Simulation summary

orthorhombic tridymite (silicon(IV) oxide) (space group No. 20), -2% uniaxial strain along [100] | WC | volume 13.6 Å³/atom [experimental value: unstrained SiO2 (C2221): volume = 15.08 Å³/atom (diffraction)]
ordered K0.5Li0.5NbS3 (space group No. 146), +3% biaxial strain in the (10-10) plane | PBEsol (remark: doubtful) | electron effective mass 1.11 m_e
CoAu5 (space group No. 123), -0.75% biaxial strain in the (001) plane | MACE-MPA-0 (machine-learned potential) | energy relative to the unstrained cell 0.460 meV/atom | mean in-plane stress, positive in tension -0.600 GPa
LaPtBiO (space group No. 129) | MACE-MPA-0 (machine-learned potential) (remark: doubtful: it relaxed to a cell whose proportions differ from the given one's by over 8%) | formation energy -1.74 eV/atom
BaMgIn3 (space group I-4m2), at 3 GPa | r2SCAN | change in volume -6.208 %
Ti3VTe6 (space group No. 148) | PBEsol | magnetic moment 0.18 μB/atom
Rb2SrSn2Se4 (space group C2/m), on the lattice of Rb2SrSn2S4 | r2SCAN | electron effective mass 0.31 m_e
RbGdTe2 (space group No. 166) | r2SCAN | hole mass (harmonic mean over directions) 0.338 m_e | shear modulus (Hill average) 17.74 GPa | Young's modulus (Hill average) 44.25 GPa | elastic constant C11 55.46 GPa | elastic constant C12 15.19 GPa | elastic constant C13 18.27 GPa
Al7P4As3 (space group R3m) | TASK | calculated band gap 2.12 eV
LiLuPdGe (space group No. 216) | MACE-MPA-0 (machine-learned potential) (remark: without LO-TO splitting) | highest zone-center phonon 390 cm-1
C2H6O6 (space group P21/c) | PET-MAD-S 1.6+D3(BJ) (machine-learned potential) | volume 8.0 Å³/atom [experimental value: volume = 8.73 Å³/atom (100 K, diffraction)]
Hf2Rh2Zn (space group No. 127) | PET-OMat-S (machine-learned potential) | volume 17.9 Å³/atom
Ag2ZnSnSTe3 (space group Cm), +2% biaxial strain in the (001) plane | PBEsol | energy relative to the unstrained cell 3.003 meV/atom | mean in-plane stress, positive in tension 0.842 GPa
SnPtS3Te (space group No. 156), +1.6% uniaxial strain along [11-20], other dimensions held | HSE06 | density of states within about 0.2 eV of the Fermi level 0.146 states/eV per atom
CsTlZn2Sb2 (space group No. 164) | PBEsol | lattice constant a 4.523 Å | lattice constant c 10.63 Å | density 6.272 g/cm³ | mean distance to the nearest neighbour 2.970 Å
ordered Sc0.125Al0.75Ga0.125N (space group No. 156) | SevenNet-0+D3(BJ) (machine-learned potential) | lowest optical phonon at the zone centre (negative if imaginary) 66.07 cm⁻¹